PBE0 run on orthorhombic Rb2MnS2 (No. 72), neutral hydrogen at an interstitial site, 30-atom cell (remark: not the ground state) finished: theoretical maximum bandgap in the neighbourhood of the Fermi energy = 2.893 eV, theoretical HOMO-LUMO energy gap ΔEHL = 2.893 eV, net spin magnetization integrated over the cell = 29 μ_B, largest single-site spin moment (m_max) = 4.307 μ_B
GFN1-xTB (tight binding) run on trigonal MoWS2Se2 (No. 156), neutral selenium vacancy defect (site 4 of 4), 36-atom cell (remark: doubtful: it relaxed to a cell whose proportions differ from the given one's by over 8%) finished: theoretical maximum bandgap in the neighbourhood of the Fermi energy = 0.253 eV, theoretical HOMO-LUMO energy gap ΔEHL = 0.034 eV; vs observed: MoWS2Se2 (alloy, P63/mmc): optical gap 1.74 eV (nanostructure, UV-Vis absorbance)
optB86b-vdW run on hexagonal Ge3Si3N8 (No. 174) finished: theoretical maximum bandgap in the neighbourhood of the Fermi energy = 3.257 eV, theoretical HOMO-LUMO energy gap ΔEHL = 3.257 eV
PBE run on WMoO6 (P4/n) finished: theoretical maximum bandgap in the neighbourhood of the Fermi energy = 0.543 eV, theoretical HOMO-LUMO energy gap ΔEHL = 0.543 eV
AM05 run on cubic Mg3ZnTe4 (No. 215), mercury-for-magnesium substitution, 1 in 12 finished: theoretical maximum bandgap in the neighbourhood of the Fermi energy = 1.576 eV, theoretical HOMO-LUMO energy gap ΔEHL = 1.576 eV
HSE03 run on trigonal MgZn5O6 (No. 156), neutral oxygen self-interstitial, 36-atom cell finished: theoretical maximum bandgap in the neighbourhood of the Fermi energy = 2.330 eV, theoretical HOMO-LUMO energy gap ΔEHL = 2.330 eV
r²SCAN run on GaP (P3m1), Ge substituting for Ga, 1 in 18 finished: theoretical maximum bandgap in the neighbourhood of the Fermi energy = 1.135 eV, theoretical HOMO-LUMO energy gap ΔEHL = 0.000 eV; vs observed: undoped GaP (F-43m): band gap 2.26 eV (approximate)
r2SCAN+D3(BJ) run on rhombohedral Ba2LaTaO6 (No. 148) finished: theoretical maximum bandgap in the neighbourhood of the Fermi energy = 4.246 eV, theoretical HOMO-LUMO energy gap ΔEHL = 4.246 eV
HSE06 run on trigonal MgZnO2 (No. 156), copper-for-zinc substitution (site 1 of 2), 1 in 8 finished: theoretical maximum bandgap in the neighbourhood of the Fermi energy = 1.553 eV, theoretical HOMO-LUMO energy gap ΔEHL = 0.000 eV, net spin magnetization integrated over the cell = 1 μ_B, largest single-site spin moment (m_max) = 0.618 μ_B; vs observed: Mg0.5Zn0.5O (alloy): band gap 4.5 eV (film)
GFN1-xTB (tight binding) run on 2H-WS2, chlorine-for-sulfur substitution, under +2% of biaxial strain in the (0001) plane, 1 in 16 finished: theoretical maximum bandgap in the neighbourhood of the Fermi energy = 1.245 eV, theoretical HOMO-LUMO energy gap ΔEHL = 0.000 eV; vs observed: undoped WS2 (P63/mmc): band gap 1.35 eV (indirect)
GFN1-xTB (tight binding) run on orthorhombic Ge3Si11 (No. 44) finished: theoretical maximum bandgap in the neighbourhood of the Fermi energy = 0.377 eV, theoretical HOMO-LUMO energy gap ΔEHL = 0.377 eV
r2SCAN+D3(BJ) run on monoclinic HfSSe (No. 8), neutral hafnium vacancy defect (next to 3 S and 3 Se), 27-atom cell finished: theoretical maximum bandgap in the neighbourhood of the Fermi energy = 1.358 eV, theoretical HOMO-LUMO energy gap ΔEHL = 1.358 eV